DFT results

Calculations on MgNa$_{2}$SnS$_{4}$ [I-4, No. 82] (on the lattice of MgNa2SnSe4) with HSE06 (remark: doubtful: it relaxed to a cell whose proportions differ from the given one's by over 8%) yield an electron effective mass of 0.35 m_e.

With MACE-MPA-0 (machine-learned potential), we obtain for Pb$_{3}$Sn$_{2}$CdTe$_{6}$ [C2/m, No. 12] a V/N of 33 Å3/atom.

With PET-OMat-S (machine-learned potential), we obtain for In$_{2}$Al$_{3}$AsSb$_{4}$ [R3m, No. 160] (remark: without LO-TO splitting) a highest Γ-point phonon frequency of 342 cm-1.

With r²SCAN, we obtain for PtPd$_{6}$Cd [P4/mmm, No. 123] a DOS within ~0.2 eV of E$_{F}$ of 1.503 states/eV per atom.

Calculations on Hf$_{8}$Mo [I4/mmm, No. 139] (on the lattice of Ta8Mo) with LDA yield a DOS within ~0.2 eV of E$_{F}$ of 1.218 states/eV per atom.

Calculations on Bi$_{5}$SnS$_{5}$ [C2/m, No. 12] with TM (remark: doubtful: it includes the strain energy of another functional's geometry) yield a ΔE$_{f}$ of -0.2 eV per atom.

With LDA, we obtain for Ta$_{4}$MnRu [Pmmn, No. 59] a DOS within ~0.4 eV of E$_{F}$ of 0.669 states/eV per atom.

Calculations on MgScNO [Pbcm] (at 3 GPa) with HSE06 yield a V/N of 12 Å3/atom.

With r²SCAN, we obtain for GeSi3C3Sn [P3m1] (-3% uniaxial strain along [0001]) a V/N of 14 Å3/atom.

Calculations on PtS [P42/m] (+2.25% shear strain between [100] and [001]) with HSE06 yield an average nearest-neighbor distance of 2.316 Å, a minimum first-shell coordination distance d$_{min}$ of S of 2.302 Å and a longest S bond length in the first coordination shell of 2.350 Å.

As measured, C16H8N2 (P-1) has a volume of 10.38 Å³/atom (103 K, diffraction). With HSE06+D3(BJ), we obtain for C$_{16}$H$_{8}$N$_{2}$ [P-1, No. 2] a V/N of 10 Å3/atom.

Calculations on Zn$_{4}$S$_{3}$Se [P-4m2, No. 115] with N12 yield a bulk modulus K of 75 GPa.

With GGA-PBEsol, we obtain for YCl3 [Pmmn] an electron effective mass of 0.96 m_e.

With SCAN+rVV10, we obtain for CoGaO3 [P63/mmc] an electron effective mass of 1.88 m_e.

With HSE06, we obtain for Mo$_{2}$Ir$_{3}$Ni$_{3}$ [P-6m2, No. 187] a theoretical bandgap energy of 0.0 eV.

Calculations on Ni$_{5}$CuGe$_{2}$ [R-3m, No. 166] with r²SCAN yield a V/N of 11 Å3/atom.

In the lab, La2Si2O7 (P-1) shows a volume of 13.17 Å³/atom (diffraction). With r²SCAN, we obtain for La$_{2}$Si$_{2}$O$_{7}$ [Fd-3m, No. 227] a V/N of 11 Å3/atom.

Calculations on YCr$_{2}$Si$_{2}$ [I4/mmm, No. 139] (-2% biaxial strain in the (001) plane) with GGA-PBEsol yield a lattice parameter a of 3.782 Å, a c-axis lattice parameter of 10.70 Å, a mass density of 5.406 g/cm^3, an average nearest-neighbor distance of 2.498 Å, a minimum first-shell coordination distance d$_{min}$ of Cr of 2.387 Å and a longest Cr bond length in the first coordination shell of 2.387 Å.

With r²SCAN+rVV10, we obtain for Hf$_{2}$NbSe$_{3}$Te$_{3}$ [P3m1, No. 156] (+1% biaxial strain in the (0001) plane) a DOS within ~0.2 eV of E$_{F}$ of 0.427 states/eV per atom, a strain-induced change in total energy of 2.068 meV/atom and an average in-plane stress (σ$_{xx}$ + σ$_{yy}$)/2 (tensile > 0) of 1.129 GPa.

Calculations on Nb4Co3Ni3Cu2 [Pm] (+1.6% biaxial strain in the (001) plane, other dimensions held) with HSE06 yield a theoretical bandgap energy of 0.0 eV.

With r²SCAN, we obtain for K$_{4}$HgP$_{2}$ [R-3m, No. 166] (+0.5% biaxial strain in the (11-20) plane) a strain-induced change in total energy of 0.198 meV/atom and an average in-plane stress (σ$_{xx}$ + σ$_{yy}$)/2 (tensile > 0) of 0.203 GPa.

With LDA, we obtain for CaMg$_{2}$Co [Cmcm, No. 63] a DOS within ~0.2 eV of E$_{F}$ of 0.681 states/eV per atom.

With MGGAC, we obtain for C8H8OSe2 [P-1] (remark: doubtful) an electron effective mass of 6.16 m_e.

Calculations on Sn2SeO5 [P-421c] with GGA-PBEsol yield a theoretical E$_{g}$ (direct) of 2.490 eV.

Calculations on TiAl2 [Cmmm] (+6.75% shear strain between [001] and [010]) with LDA yield an optical reflectivity at a wavelength of 589 nm of 54.34 %, an index of refraction n for 589 nm light of 3.120, an Im(ñ) at 589 nm of 3.219, an index of refraction n for 193 nm light of 1.284 and an Im(ñ) at 193 nm of 3.071.

Calculations on Nb$_{3}$Zr$_{3}$VBi$_{2}$ [P-62m, No. 189] with r²SCAN yield a mass density of 9.004 g/cm^3, an average nearest-neighbor distance of 2.821 Å, a lattice parameter a of 7.777 Å, a c-axis lattice parameter of 3.596 Å and an average distance from the Nb site to its 2 nearest neighbors of 2.598 Å.

Calculations on C$_{2}$H$_{6}$N$_{10}$S$_{2}$ [P-1, No. 2] with r²SCAN+D3(BJ) yield a theoretical bandgap energy of 2.5 eV.

As measured, MgSc2S4 (Fd-3m) has a volume of 21.43 Å³/atom (diffraction). With HSE06+D3, we obtain for MgSc$_{2}$S$_{4}$ [R-3m, No. 166] a V/N of 24 Å3/atom.

Calculations on LiLuCl$_{4}$ [I4$_{1}$/a, No. 88] (+2.4% biaxial strain in the (100) plane) with r²SCAN yield a V/N of 22 Å3/atom.

Calculations on a sheet of BiSbTe$_{3}$ with MS2 yield an ionization potential (IP) of 5.2 eV.

With AM05, we obtain for LiZnIn$_{2}$ [R-3m, No. 166] a theoretical bandgap energy of 0.0 eV.

With rVV10, we obtain for Pb$_{2}$GeBr$_{6}$ [R-3m, No. 166] a ΔE$_{f}$ of -1.1 eV per atom.